AlB4N5 (R3m), at 15 GPa by PET-OMAD-S (machine-learned potential) => atomic volume 6.5 A^3/atom
titanium molybdenum niobium carbide TiMo2NbC2 (Pm) by DFT-HSE06 => DOS within ~0.2 eV of EF 0.313 states/eV per atom
Rb2Li2ThO4 (C2/m) by mBEEF => electron effective mass 0.58 m_0
tin triphosphide (SnP3) (Pmm2), on the lattice of SnAs3 by DFT (LDA) (remark: doubtful) => average Fermi velocity 5.014 10⁵ m/s
intermetallic Sr2AgAu3Al6 (P-6m2) by MS-PBEl => E_f -0.54 eV per atom
intermetallic YZr2 (R-3m) by DFT-HSE06 => E_f 0.12 eV per atom
intermetallic CaCu2Zn3 (P6/mmm) by DFT-r2SCAN => E_f -0.23 eV per atom
InGa2BAs4 (Pmm2) by AM05 (remark: doubtful: it includes the strain energy of another functional's geometry) => E_f -0.05 eV per atom
Cu2SiS3 (Cmc21), -2% biaxial strain in the (001) plane by SevenNet-l3i5 (machine-learned potential) => atomic volume 17.3 A^3/atom
BaSrRhNiO6 (F-43m) by PBEsol+SOC (remark: doubtful: the run may have ended in a false, metastable or unconverged electronic or spin state) => net magnetic moment μ 0.01 μB per atom
BaBi2S3O3 (Cm) by DFT-PBEsol => E_f -0.90 eV per atom
Mg4VO5 (I4/m) by PBEsol+DMFT (remark: not the ground state) => largest paramagnetic-state d-shell local moment at long times 2.922 Bohr magnetons, largest instantaneous d-electron local moment 2.994 Bohr magnetons
Na4Be4AsP3 (I4mm) by GW (G0W0 from r²SCAN) => computed lowest direct bandgap 2.600 eV
zinc-blende ZnSe (F-43m), at 1 GPa by DFT (LDA) => computed band gap 1.30 eV; vs measured: ZnSe (F-43m) at ambient pressure: band gap = 2.6 eV (0 K)
rocksaline MgMoN2, +1% biaxial strain in the (0001) plane by DFT-PBEsol => lattice strain perpendicular to the (0001) planes -0.334 %
tin silicide SnSi3 (P3m1), -3% uniaxial strain along [0001], other dimensions held by r²SCANh (remark: doubtful) => computed band gap 0.52 eV
CsNS3 (R3m) by DFT-HSE06 => electron effective mass 0.91 m_0
Rb2PbSb2 (Ibam) by vdW-DF-C09 => lowest zone-center optical phonon frequency (negative if imaginary) 30.13 cm-1
Bi3SbTe6 (Pm) by HSE06+D3(BJ) => computed band gap 0.76 eV
MgHg3SSe2Te (Cm), +2.4% biaxial strain in the (100) plane by DFT-HSE06 => computed lowest direct bandgap 0.650 eV, strain energy Es 8.903 meV atom⁻¹, half-trace of the in-plane stress tensor (compression negative) 2.033 GPa
zirconium titanium nitride Zr2TiN (Immm) by DFT-r2SCAN => lattice parameter a 3.326 Å, cell parameter along the b axis 4.082 Å, cell parameter along the c axis 9.971 Å, mass per unit volume 5.994 g cm⁻³, nearest-neighbor distance averaged over all atoms 2.148 Å
ZrNiCuAl (P-6m2) by r²SCAN+SOC => DOS within ~0.2 eV of EF 0.579 states/eV per atom
Ge2Si3C3 (P3m1), +4.5% shear strain between [11-20] and [1-100] by DFT-HSE06 => lowest zone-center optical phonon frequency (negative if imaginary) 59.11 cm-1
intermetallic ZnPt2In (Pmm2) by DFT-HSE06 => DOS within ~0.2 eV of EF 0.237 states/eV per atom, average Fermi velocity 12.30 10⁵ m/s
barium gold aluminum germanide BaAuAl2Ge (I4mm) by SevenNet-0 (machine-learned potential) => shear modulus (VRH average) 16.39 GPa, Young's modulus (Voigt–Reuss–Hill average) 44.65 GPa, elastic stiffness c11 82.67 GPa, elastic stiffness c12 44.18 GPa, elastic stiffness c13 43.52 GPa, elastic stiffness c33 62.28 GPa
molybdenum vanadium sulfide MoVS4 (P2/m) by r²SCAN+D3(BJ) => lowest zone-center optical phonon frequency (negative if imaginary) 90.21 cm-1
cesium potassium copper arsenide CsK2Cu3As2 (R-3m), at 2 GPa by DFT-r2SCAN (remark: doubtful) => static k value 10.6
L12 Ni3Pd (Pm-3m) by rVV10 => elastic-constant Debye temperature TD 418.0 K
titanium indium nitride Ti2In2N (R-3m) by DFT-PBEsol => E_f -0.93 eV per atom
tetragonal hafnium dioxide, at 7.5 GPa by PET-OMAD-S (machine-learned potential) => elastic stiffness c44 58.62 GPa, Poisson's ratio (Voigt–Reuss–Hill average) 0.311, longitudinal sound velocity vl (polycrystalline) 5.823 km/s, transverse elastic wave velocity in the polycrystal 3.052 km/s, elastic-constant Debye temperature TD 464.6 K; vs measured: HfO2 (P21/c) at ambient pressure: Debye temperature = 484 K (polycrystal, from elastic constants, from sonic-resonance elastic moduli); HfO2 (phase not stated) at ambient pressure: Poisson's ratio = 0.25 (bulk value)
sodium calcium mercury antimonide NaCaHgSb (F-43m) by PET-OMAD-S (machine-learned potential) => atomic volume 26.0 A^3/atom
strontium chromium niobium oxide Sr2CrNbO6 (C2/m), +2% uniaxial strain along [010] by DFT-PBEsol (remark: not the ground state; without LO-TO splitting) => highest optical phonon frequency at Γ 795 cm-1